With GGA-PBEsol, we obtain for Al3Cu2Ni2 (space group I4mm) an atomic volume of 12.0 Å³/atom. Calculations on Sr2Ni2SnSi3 (space group Cm) (-1.5% uniaxial strain along [100]) with r²SCAN yield an atomic volume of 19.6 Å³/atom. Calculations on ordered GaTe0.5S0.5 (space group P4/mmm) with GGA-PBEsol yield an atomic volume of 21.3 Å³/atom. Calculations on TaMoCr2C2 (space group Pm) with GGA-PBEsol yield an atomic volume of 11.3 Å³/atom. Calculations on SnTa (space group F-43m) with HSE yield an atomic volume of 30.9 Å³/atom. Calculations on CrB-type TaB (biaxially strained by +0.5% in the (001) plane) with CHGNet 0.3.0 (machine-learned potential) yield an atomic volume of 11.4 Å³/atom. In experiments on unstrained TaB (Cmcm), the volume is 11.21 Å³/atom (diffraction). Calculations on ordered Cd0.4Hg0.6S (space group R3m) (uniaxial strain ε = +1.2% along [1-100]) with HSE yield an atomic volume of 26.0 Å³/atom. Calculations on SnZr3N (space group Cmcm) with HISS yield an atomic volume of 18.0 Å³/atom. With PET-OMat-S (machine-learned potential), we obtain for Sn4PbS5 (space group R-3m) (uniaxial strain ε = +2.4% along [0001]) an atomic volume of 25.5 Å³/atom. With MS1, we obtain for HfZr2VS8 (space group C222) an atomic volume of 23.6 Å³/atom. With SevenNet-l3i5 (machine-learned potential), we obtain for Zn3CdGeO6 (space group R3m) an atomic volume of 12.5 Å³/atom. With PET-OMat-S (machine-learned potential), we obtain for Al4CuMn3 (space group Pmmm) an atomic volume of 13.0 Å³/atom. With HSE, we obtain for Au5Cr3 (space group Cmmm) (P = 6 GPa) (remark: not the ground state) an atomic volume of 16.6 Å³/atom. With GFN1-xTB (tight binding), we obtain for Al6As5Sb (space group Pm) an atomic volume of 22.3 Å³/atom. Calculations on C16H48Ge4Al2P2 (space group P-1) with r2SCAN+rVV10 yield an atomic volume of 9.9 Å³/atom. With GGA-PBEsol, we obtain for L12 Co3Ti an atomic volume of 11.2 Å³/atom. In experiments on Co3Ti (Pm-3m), the volume is 11.38 Å³/atom (diffraction). Calculations on Hf3SSe3Te2 (space group Cm) (+1.6% biaxial strain in the (100) plane) with rev-vdW-DF2 yield an atomic volume of 26.7 Å³/atom. With MACE-MPA-0 (machine-learned potential), we obtain for V4IrNi3 (space group R-3m) (at 1.5 GPa) an atomic volume of 12.8 Å³/atom. With r²SCAN, we obtain for WV3C2N2 (space group P-6m2) (remark: doubtful) an atomic volume of 9.5 Å³/atom. With HSE, we obtain for ordered Hf1.5Zr0.5Ni2GaSb (space group C2) (uniaxial strain ε = -1.2% along [001]) an atomic volume of 17.5 Å³/atom. With r2SCAN+SOC, we obtain for AgTaHf (space group P4/nmm) an atomic volume of 18.8 Å³/atom. Calculations on Co3Si (space group Pmmn) with r²SCAN yield an atomic volume of 10.5 Å³/atom. Calculations on BiMgKI6 (space group P312) (P = 3 GPa) with rSCAN yield an atomic volume of 37.9 Å³/atom. With HSEsol, we obtain for CsZnCoH6 (space group P312) an atomic volume of 11.9 Å³/atom. With r2SCAN+D3(BJ), we obtain for C8O4Te2 (space group Pnnm) (biaxially strained by +1% in the (001) plane) an atomic volume of 16.4 Å³/atom. Calculations on Al12NiCu (space group R-3) (uniaxial strain ε = -1.5% along [11-20]) with r²SCAN yield an atomic volume of 14.9 Å³/atom. Calculations on Sn2CoPd9 (space group P4/mmm) with r²SCAN yield an atomic volume of 15.5 Å³/atom. With HSE, we obtain for CdGa4As4Se (space group R3m) (+2% uniaxial strain along [11-20]) an atomic volume of 24.2 Å³/atom. With HSE, we obtain for CaIrPb2 (space group Cmcm) (+1% biaxial strain in the (001) plane) an atomic volume of 24.3 Å³/atom. Calculations on Zr4CrFe3 (space group P4/mmm) with PET-OMat-S (machine-learned potential) yield an atomic volume of 16.3 Å³/atom. Calculations on Ti5Nb4Al (space group P4/mmm) with r2SCAN+SOC yield an atomic volume of 17.2 Å³/atom. Calculations on Co8Ru4W2MoNb (space group I4mm) with GGA-PBEsol yield an atomic volume of 12.2 Å³/atom.